First-principles data

When tetragonal InGaCu$_{2}$Se$_{4}$ [I$\bar{4}$, #82] (+1.2% equibiaxial strain in (001)) is calculated with PBEsol, the lattice constant a is 5.730 Å, the lattice constant c is 11.18 Å, the density is 5.677 g/cm³, the mean distance to the nearest neighbour is 2.426 Å, the shortest distance from Ga to its first shell of neighbours is 2.450 Å and the longest distance from Ga to its first shell of neighbours is 2.450 Å. As measured, MoBaP2O8 (C2/m) has a = 8.178, b = 5.278, c = 7.802 Å (2 K, high-resolution neutron powder diffraction, on the paper's own axes). When monoclinic MoBaP$_{2}$O$_{8}$ [C2/m, #12] (uniaxial strain ∥ [001]: +1%) is calculated with PBEsol, the lattice constant a is 8.382 Å, the lattice constant b is 5.248 Å, the lattice constant c is 7.845 Å, the density is 4.082 g/cm³, the mean distance to the nearest neighbour is 1.681 Å and the shortest distance from Ba to its first shell of neighbours is 2.803 Å. We ran r²SCAN on Sn2SiGeO8 [Imm2] and found that its lattice constant a is 6.423 Å, its lattice constant b is 6.461 Å, its lattice constant c is 5.992 Å, its density is 6.226 g/cm³ and its mean distance to the nearest neighbour is 1.858 Å. Experiment gives FeSr2O3F (P4/nmm) a = 3.866, c = 13.177 Å. We ran PBE on Ruddlesden–Popper FeSr$_{2}$O$_{3}$F and found that its lattice constant a is 3.878 Å, its lattice constant c is 13.34 Å, its density is 4.934 g/cm³, its mean distance to the nearest neighbour is 2.187 Å, its shortest distance from F to its first shell of neighbours is 2.496 Å and its longest distance from F to its first shell of neighbours is 3.219 Å. When BaCaO6Ta2 [No. 123] (external pressure of 3 GPa) is calculated with PBE, the lattice constant a is 5.744 Å, the lattice constant c is 4.044 Å, the density is 7.907 g/cm³, the mean distance to the nearest neighbour is 2.191 Å and the mean distance from the Ta site to its 6 nearest neighbours is 2.028 Å. When monoclinic SnSi$_{2}$ [Cm, #8] (uniaxial strain ∥ [100]: +2.4%) is calculated with PBEsol, the lattice constant a is 15.55 Å, the lattice constant b is 4.070 Å, the lattice constant c is 9.705 Å, the density is 3.933 g/cm³, the mean distance to the nearest neighbour is 2.443 Å and the shortest distance from Si to its first shell of neighbours is 2.342 Å. We ran PBE+U on monoclinic Cr$_{7}$SbO$_{12}$ [Cm, #8] and found that its lattice constant a is 10.50 Å, its lattice constant b is 7.535 Å, its lattice constant c is 7.515 Å and its β of the conventional cell is 134.0 °. We ran PBE on cubic CdHgPtGd [F$\bar{4}$3m, #216] (uniaxial strain ∥ [111]: +1.6%) and found that its lattice constant a is 7.051 Å, its density is 12.61 g/cm³, its mean distance to the nearest neighbour is 3.030 Å, its shortest distance from Pt to its first shell of neighbours is 3.018 Å, its longest distance from Pt to its first shell of neighbours is 3.157 Å and its mean transverse strain is -0.617 %. When KAu4In6 (P-6m2) is measured, a = 8.058 Å (293 K, X-ray diffraction). We ran r²SCAN on KAu4In6 [P-6m2] and found that its lattice constant a is 8.212 Å, its lattice constant c is 4.389 Å, its density is 9.821 g/cm³ and its mean distance to the nearest neighbour is 2.909 Å. When orthorhombic Zn$_{3}$PBi [Pmm2, #25] (+0.8% equibiaxial strain in (001)) is calculated with PBEsol, the lattice constant a is 3.927 Å, the lattice constant b is 4.231 Å, the lattice constant c is 6.522 Å, the density is 6.682 g/cm³, the mean distance to the nearest neighbour is 2.513 Å and the shortest distance from P to its first shell of neighbours is 2.415 Å. Experimentally, unstrained SbSI (phase not stated) has a density of 5.2 g/cm³ (X-ray). We ran PBE+D3(BJ) on monoclinic SbSI [P2$_{1}$/m, #11] (uniaxial strain ∥ [100]: -0.5%) and found that its lattice constant a is 9.251 Å, its lattice constant b is 4.050 Å, its lattice constant c is 10.11 Å, its density is 4.922 g/cm³, its mean distance to the nearest neighbour is 2.724 Å and its shortest distance from I to its first shell of neighbours is 3.116 Å. In experiments on unstrained Si (Fd-3m), the density is 2329 kg/m³ (293 K). We ran PBEsol on Si [Pm-3m] (+2% biaxial strain in the (111) plane) and found that its lattice constant a is 2.523 Å, its density is 2.909 g/cm³, its mean distance to the nearest neighbour is 2.523 Å, its shortest distance from Si to its first shell of neighbours is 2.523 Å, its longest distance from Si to its first shell of neighbours is 2.523 Å and its strain normal to the (111) plane is -3.135 %. When SiSn [Pmma] is calculated with PBE, the lattice constant a is 4.213 Å, the lattice constant b is 4.297 Å, the lattice constant c is 6.123 Å, the density is 4.398 g/cm³, the mean distance to the nearest neighbour is 2.542 Å and the shortest distance from Sn to its first shell of neighbours is 2.625 Å. In experiments on TeF4 (P212121), a = 5.36, b = 6.22, c = 9.64 Å (diffraction, on the paper's own axes) and the density is 4.21 g/cm³ (orthorhombic, single crystal, from lattice constants, X-ray diffraction). We ran PBE+D3(BJ) on orthorhombic TeF$_{4}$ [P2$_{1}$2$_{1}$2$_{1}$, #19] and found that its lattice constant a is 5.485 Å, its lattice constant b is 5.954 Å, its lattice constant c is 9.833 Å, its density is 4.211 g/cm³ and its mean distance to the nearest neighbour is 1.962 Å. We ran PBE on Sr3Co4Al4 [I-43m] and found that its lattice constant a is 7.598 Å. Measurements on FeCo (wairauite, Pm-3m) find a density of 8.2 g/cm³. We ran PBEsol on orthorhombic FeCo [Pmm2, #25] and found that its lattice constant a is 2.782 Å, its lattice constant b is 3.954 Å, its lattice constant c is 7.907 Å, its density is 8.764 g/cm³, its mean distance to the nearest neighbour is 2.406 Å and its shortest distance from Co to its first shell of neighbours is 2.393 Å. We ran PBE+D3(BJ) on hexagonal VMoS$_{4}$ [P$\bar{6}$m2, #187] and found that its lattice constant a is 3.146 Å, its lattice constant c is 11.81 Å, its density is 4.514 g/cm³, its mean distance to the nearest neighbour is 2.372 Å, its shortest distance from Mo to its first shell of neighbours is 2.397 Å and its longest distance from Mo to its first shell of neighbours is 2.397 Å. Measurements on LiPS3 (C2/m) find a = 11.116, b = 7.007, c = 6.525 Å (powder diffraction, on the paper's own axes). We ran PBE on monoclinic LiPS$_{3}$ [C2/m, #12] (uniaxial strain ∥ [010]: -1%) and found that its lattice constant a is 11.32 Å, its lattice constant b is 7.097 Å, its lattice constant c is 6.753 Å, its density is 2.035 g/cm³, its mean distance to the nearest neighbour is 2.146 Å and its shortest distance from P to its first shell of neighbours is 1.998 Å. Experiment gives ZrN (phase not stated) a density of 7.09 g/cm³ (cubic). When hexagonal ZrN [P6$_{3}$/mmc, #194] is calculated with PBE, the lattice constant a is 3.194 Å, the lattice constant c is 5.495 Å, the density is 7.199 g/cm³, the mean distance to the nearest neighbour is 2.299 Å, the shortest distance from N to its first shell of neighbours is 2.299 Å and the longest distance from N to its first shell of neighbours is 2.299 Å. We ran PBE on trigonal Zn$_{2}$Cd$_{3}$MgO$_{6}$ [P3m1, #156] and found that its lattice constant a is 3.445 Å, its lattice constant c is 34.12 Å, its density is 5.571 g/cm³, its mean distance to the nearest neighbour is 2.062 Å, its shortest distance from Cd to its first shell of neighbours is 2.185 Å and its longest distance from Cd to its first shell of neighbours is 2.240 Å. When PVO4 [Cmmm] (+1.2% biaxial strain in the (001) plane) is calculated with PBEsol, the lattice constant a is 6.238 Å, the lattice constant b is 6.339 Å, the lattice constant c is 2.641 Å, the density is 4.640 g/cm³, the mean distance to the nearest neighbour is 1.747 Å and the shortest distance from O to its first shell of neighbours is 1.678 Å. We ran PBEsol on trigonal AgLi$_{5}$Cl$_{6}$ [P$\bar{3}$m1, #164] and found that its lattice constant a is 3.615 Å, its lattice constant c is 17.99 Å, its density is 2.898 g/cm³, its mean distance to the nearest neighbour is 2.555 Å, its shortest distance from Cl to its first shell of neighbours is 2.535 Å and its longest distance from Cl to its first shell of neighbours is 2.718 Å. We ran r²SCAN on monoclinic Pd$_{2}$PSb$_{2}$Br [P2$_{1}$, #4] and found that its lattice constant a is 6.356 Å, its lattice constant b is 6.345 Å, its lattice constant c is 6.419 Å, its density is 7.327 g/cm³, its mean distance to the nearest neighbour is 2.561 Å and its β of the conventional cell is 96.65 °. We ran PBEsol on rhombohedral Cu$_{4}$Ni [R$\bar{3}$m, #166] and found that its lattice constant a is 2.496 Å, its lattice constant c is 30.72 Å, its density is 9.408 g/cm³, its mean distance to the nearest neighbour is 2.485 Å, its shortest distance from Ni to its first shell of neighbours is 2.478 Å and its longest distance from Ni to its first shell of neighbours is 2.496 Å.